Calculated properties

Mo3ReS6Se2 (P3m1) was studied in rev-vdW-DF2, where its cell volume per atom equals 18 Å³ per atom. Within BLYP, WTiSi2 (Pmc21) (+1.5% uniaxial strain along [010]) is found to have a density of states N(E) averaged over approximately EF ± 0.2 eV of 0.725 states/eV per atom. Within DFT (PBE), MnCoO2 (I41/amd) is found to have a cell volume per atom of 10 Å³ per atom. ZnV2O6 (zinc metavanadate) (C2/m) ((100) biaxial strain, ε = +0.8%) was studied in SevenNet-0 (machine-learned potential), where its E_strain equals 0.938 meV per atom and its mean in-plane stress (negative in compression) equals 1.409 GPa. LuYAg6 (R-3m) was studied in DFT (PBEsol), where its cell volume per atom equals 19 Å³ per atom. Within MACE-MPA-0 (machine-learned potential), Al4PAs2Sb (R3m) (uniaxial strain ε = -0.5% along [0001]) (remark: without LO-TO splitting) is found to have an ω_max(Γ) of 407 1/cm. Within DFT (PBEsol), AlNbO4 (P-4m2) (at 12 GPa) is found to have a unit-cell edge length a of 3.332 Å, a c of 4.976 Å, a density of 5.526 g cm⁻³, a nearest-neighbor distance averaged over all atoms of 1.885 Å and a mean distance between the aluminum site and the 4 closest atoms of 1.880 Å. SnS2 (tin disulfide) (I4/m) (uniaxial strain ε = -0.75% along [001]) was studied in DFT (PBEsol), where its hole eff. mass (directional harmonic avg.) equals 0.690 m₀, its E_strain equals 0.385 meV per atom and its applied uniaxial stress (σ > 0 for tension) equals -0.614 GPa. Within SevenNet-l3i5 (machine-learned potential), GeSi3O8 (Immm) is found to have a cell volume per atom of 8 Å³ per atom. A nanosheet of MoSSe was studied in HSE03, where its calculated minimum direct band gap equals 2.054 eV. MgSnZn2O4 (C2/m) was studied in DFT (PBE), where its E_f equals -1.4 eV per atom. Ge4S7Se (R3m) was studied in PET-MAD-S 1.6 (machine-learned potential), where its lowest optical-branch frequency at the BZ center (negative for an imaginary mode) equals 82.00 1/cm. CsPbSnI5 (Fmmm) was studied in DFT-LDA, where its calculated Eg equals 1.6 eV. Within DFT (r2SCAN), MoWN2 (Pmm2) is found to have a density of states N(E) averaged over approximately EF ± 0.2 eV of 0.507 states/eV per atom and a Fermi velocity averaged over the Fermi surface of 5.639 10⁵ m/s. Within DFT (PBEsol), Mo6Al7 (R-3m) (uniaxial strain ε = +1.6% along [11-20]) is found to have a density of states N(E) averaged over approximately EF ± 0.4 eV of 0.569 states/eV per atom, an E_strain of 3.155 meV per atom and an applied uniaxial stress (σ > 0 for tension) of 4.326 GPa. Within PET-MAD-S 1.6 (machine-learned potential), Nb4CN3 (C2/m) (ordered variant in C2/m) is found to have an E − E(Pmm2 ordering) of 3.780 meV per atom. SrHfO3 (P4mm) was studied in DFT (PBEsol), where its density equals 7.583 g cm⁻³, its nearest-neighbor distance averaged over all atoms equals 2.185 Å, its unit-cell edge length a equals 4.094 Å, its c equals 4.104 Å and its mean distance between the hafnium site and the 6 closest atoms equals 2.050 Å. In the lab, SrHfO3 (orthorhombic perovskite, Pnma) shows a density of 7.6 g/cm³. SiO2 (silica) (C2) (+2% biaxial (001) strain at constant perpendicular cell length) was studied in HSE06@PBE, where its calculated minimum direct band gap equals 7.279 eV. In the lab, unstrained SiO2 (P42/mnm) shows an optical gap of 8.75 eV (single crystal, 290 K, optical absorption threshold). Within PBEsol0, TlGaSSe (P3m1) ((0001) biaxial strain, ε = +2.25%) (remark: doubtful: the step to a band edge, which was taken from another method's bands, may not hold here) is found to have a calculated minimum direct band gap of 0.912 eV. Within DFT (PBE), NbW2TiO8 (Cmmm) is found to have a density of 7.729 g cm⁻³, a nearest-neighbor distance averaged over all atoms of 1.998 Å, a unit-cell edge length a of 6.795 Å, a lattice parameter b of 6.954 Å, a c of 5.788 Å and a mean distance between the titanium site and the 6 closest atoms of 2.005 Å. α-lithium oxide (pressurized to 6 GPa) was studied in HSE06@PBE, where its calculated Eg equals 6.8 eV. In experiments on Li2O (Fm-3m) at ambient pressure, the optical gap is 6.6 eV (optical absorption). Within PET-MAD-S 1.6 (machine-learned potential), BaSrCl4 (P4/mmm) is found to have a B0 of 35 GPa. Within PET-OMat-S+D3(BJ) (machine-learned potential), In8TeSSe6 (R3m) ((0001) biaxial strain, ε = -2%) is found to have a cell volume per atom of 29 Å³ per atom. A sheet of In3GaS4 (-0.5% biaxial strain in its plane) was studied in PBE+D3, where its calculated minimum direct band gap equals 2.319 eV.